ilmenite CdTiO₃ by DFT-PBE -> cell volume per atom 12 Å3/atom; vs experiment: volume 11.85 Å³/atom (diffraction)
Tl₄CdTe₃ (Ibam) by r2SCAN+rVV10 -> cell volume per atom 31 Å3/atom